crystal	symmetry	functional	remark	highest zone-center phonon [cm⁻¹]	expt.
alpha-Sn	Fd-3m	GFN1-xTB (tight binding)	without LO-TO splitting	214	Sn (alpha (diamond cubic), Fd-3m): highest zone-centre phonon = 196.7 cm⁻¹ (film, 300 K, Raman mapping)